At the DFT (PBEsol) level, CuPt-ordered InGaP2 (R3m) (+1.5% uniaxial strain along [0001]) shows a hole effective mass (harmonic mean over directions) of 0.151 m0, a ΔE vs. the undeformed cell of 1.980 meV/atom and a σ_uniaxial (tensile > 0) of 1.958 GPa.
According to DFT (PBEsol), ScInAlGaN4 (Imma) (+1.6% biaxial strain in the (010) plane, other dimensions held) (remark: doubtful) has a hole effective mass (harmonic mean over directions) of 0.573 m0.
At the rev-vdW-DF2 level, dimercury dichloride (#139) shows a hole effective mass (harmonic mean over directions) of 1.199 m0, a shear modulus (VRH average) of 7.47 GPa, a Hill-averaged Young's modulus of 20.07 GPa, a second-order elastic constant C11 of 19.82 GPa and a second-order elastic constant C12 of 17.59 GPa. Experimentally, it has a shear modulus of 6.87 GPa (tetragonal, single crystal, 298 K, isotropic Hill average from single-crystal elastic constants, ultrasonic pulse), a C11 of 18.75 GPa (Brillouin scattering) and a C12 of 17.2 GPa (calomel, single crystal, 293 K).
At the r2SCAN meta-GGA level, Y3BiO4Se2 (#38) (ε_biax = +1% in the (010) plane, all other strains zero) (remark: doubtful: the k-points may have missed a band edge, or a crossing of bands) shows a hole effective mass (harmonic mean over directions) of 0.732 m0.
At the DFT-LDA level, ordered In0.6Ga0.4P (#160) (ε_biax = -4.5% in the (0001) plane, all other strains zero) shows a hole effective mass (harmonic mean over directions) of 0.196 m0, a ΔE vs. the undeformed cell of 58.09 meV/atom and an average in-plane stress (tensile positive) of -9.983 GPa.
According to DFT (PBEsol), B6O (R-3m) (+1.6% uniaxial strain along [1-100]) (remark: doubtful) has a hole effective mass (harmonic mean over directions) of 0.533 m0.
According to r2SCAN meta-GGA, SrZrO2I2 (P4mm) (remark: doubtful) has a hole effective mass (harmonic mean over directions) of 0.767 m0.
At the DFT (PBEsol) level, TaVO5 (#11) (ε_biax = +3% in the (010) plane, all other strains zero) shows a hole effective mass (harmonic mean over directions) of 2.591 m0, a ΔE vs. the undeformed cell of 21.92 meV/atom and an average in-plane stress (tensile positive) of 8.591 GPa.